Crystal	Space group	System	Theory	Remark	Result	experiment
Y4Ti3SnO14	#166	+1.5% shear strain between [1-100] and [11-20]	PET-MAD-S 1.6 (machine-learned potential)	-	strain energy 0.911 meV/atom; shear stress component 1.639 GPa	-
CoPt2Ni2	#44	-	DFT (PBEsol)	-	magnetization M 0.77 μB per atom	-
Sr5Ge3H	#140	-	DFT (PBE)	-	density 4.147 g cm⁻³; average nearest-neighbor distance 2.717 angstrom; length of lattice vector a 8.191 angstrom; c 15.68 angstrom; avg. 1NN shell distance (Sr site) 2.909 angstrom	-
YLaAl2O6	P-3m1	-	MACE-MPA-0+D3(BJ) (machine-learned potential)	-	cell volume per atom 12.6 Å^3/atom	-
Ti2Nb3CrN6	#8	-	DFT (PBEsol)	-	near-Fermi-level density of states (DOS, window half-width ≈ 0.4 eV) 0.502 states/eV per atom; degree of spin polarisation around EF 6.67 %; maximum local spin moment 2.203 Bohr magnetons	-
reidite (ZrSiO4)	-	+2% biaxial strain in the (100) plane	DFT (PBEsol)	-	cell volume per atom 10.0 Å^3/atom	unstrained ZrSiO4 (I41/a): volume 10.09 Å³/atom (diffraction)
ordered In0.8Al0.2N	#12	+1% biaxial strain in the (001) plane	PBE+D3	doubtful	mh* (harmonic average over directions) 0.613 m0	-
ordered PbS0.25Se0.75	#123	-	DFT-LDA	-	cell volume per atom 26.4 Å^3/atom	-
W2MoSi6	#21	-	PET-MAD-S 1.6 (machine-learned potential)	-	bulk modulus 200 GPa	-
BaRu2	#191	-	DFT (PBEsol)	-	near-Fermi-level density of states (DOS, window half-width ≈ 0.2 eV) 0.946 states/eV per atom; mean Fermi speed 3.579 10⁵ m/s	-
ReO3-type WO3	-	-	DFT (r2SCAN)	doubtful; without LO-TO splitting	top zone-centre optical mode 582 1/cm	-
B6N5Sb	#155	-	GFN1-xTB (tight binding)	doubtful: it relaxed to a cell whose proportions differ from the given one's by over 8%; without LO-TO splitting	top zone-centre optical mode 1384 1/cm	-
ordered Ge0.25Si0.75O2	#12	-	rigid-ion Morse (force field)	-	cell volume per atom 8.6 Å^3/atom	-
LiBiTiSnO6	#146	+2.25% uniaxial strain along [11-20], other dimensions held	DFT (r2SCAN)	-	strain energy 3.633 meV/atom; uniaxial stress (tension positive) 4.006 GPa	-
Mg2HgZnS4	#8	-	DFT-LDA	-	mh* (harmonic average over directions) 0.764 m0	-
Mg4CdO5	I4/mmm	on the lattice of Mg4ZnO5	DFT (PBEsol)	-	average nearest-neighbor distance 2.035 angstrom; mean bond length between the Cd site and its 6 nearest neighbours 2.168 angstrom	-
ordered Si0.75Ge0.25	#156	at 1.5 GPa	DFT (PBE)	-	calculated electronic band gap 0.49 eV	-
HfPtS4	#156	on the lattice of HfSnS4	LDA (VWN)	doubtful	mh* (harmonic average over directions) 1.569 m0	-
cuprite (Cu2O)	-	-	WC	-	cell volume per atom 12.8 Å^3/atom	volume 12.97 Å³/atom (diffraction)
Hg3S2Se	#156	-	PET-OMAD-S (machine-learned potential)	-	minimum optical phonon frequency ω_min at the Γ point (imaginary modes negative) 18.97 1/cm	-
14H-SiC	-	-	GFN1-xTB (tight binding)	-	electron effective mass m* 0.64 m0	SiC (α, P63mc): electron mass 0.6 m_e (averaged effective mass)
InCu3O2	#67	-	DFT (r2SCAN)	-	length of lattice vector a 5.882 angstrom; b 6.376 angstrom; c 9.665 angstrom; density 6.184 g cm⁻³; average nearest-neighbor distance 1.910 angstrom	-
ZrNiSi2	Pmn21	-0.8% biaxial strain in the (001) plane	DFT (PBE)	-	length of lattice vector a 3.846 angstrom; b 5.670 angstrom; c 5.264 angstrom; density 5.963 g cm⁻³; average nearest-neighbor distance 2.455 angstrom; minimum first-shell coordination distance d_min of Si 2.349 angstrom	-
ordered Ga0.5Al0.5As	#31	-	DFT (PBE)	-	cell volume per atom 23.6 Å^3/atom	-
ZnHgSeTe	#156	-	DFT (PBEsol)	-	GH 18.12 GPa; Hill-averaged Young's modulus 48.57 GPa; second-order elastic constant C11 75.12 GPa; second-order elastic constant C12 40.42 GPa; second-order elastic constant C13 32.99 GPa; second-order elastic constant C33 93.91 GPa	-
ordered TlCl0.5I0.5	-	free-standing 2D crystal	DFT (PBE)	without LO-TO splitting	top zone-centre optical mode 138 1/cm	-
NaBH8O7	P-1	-2% biaxial strain in the (001) plane	MACE-MPA-0+D3(BJ) (machine-learned potential)	-	strain energy 1.107 meV/atom; ⟨σ∥⟩ (tension positive) -1.034 GPa	-
ordered PtGe0.125Si0.875	#8	+1% biaxial strain in the (010) plane	PET-OMAD-S (machine-learned potential)	-	cell volume per atom 15.1 Å^3/atom	-
SnPtSe4	#10	-	r2SCAN+D3(BJ)	-	mean bond length between the Sn site and its 6 nearest neighbours 2.695 angstrom	-
HfSn2	#180	+1.2% biaxial strain in the (0001) plane	DFT (PBEsol)	doubtful	strain energy 4.530 meV/atom	-
Cu2In2O5	#194	-	LAK	-	near-Fermi-level density of states (DOS, window half-width ≈ 0.4 eV) 0.316 states/eV per atom; degree of spin polarisation around EF -94.11 %; maximum local spin moment 0.672 Bohr magnetons	-
SrMgCuSb2	P3m1	-	DFT (PBEsol)	-	cell volume per atom 26.7 Å^3/atom	-